Calculated properties

crystal, space group, experimental value, functional, remark, result
Na2Co2TeO6, C2/m, "ordered moment 1.83 μB (for Co, 1.6 K, neutron powder diffraction)", r2SCAN+rVV10, -, largest atomic spin magnetic moment 2.649 Bohr magnetons
CoAgInSb, "P2/m, no. 10", -, mBEEF, doubtful: it includes the strain energy of another functional's geometry, formation enthalpy 0.09 eV/atom
Pb3Si4C3, "R3m, no. 160", -, revTPSS, -, calculated E_g 0.00 eV
FeNi2S4, C2/m, -, hybrid DFT (HSE06), doubtful, calculated E_g 0.00 eV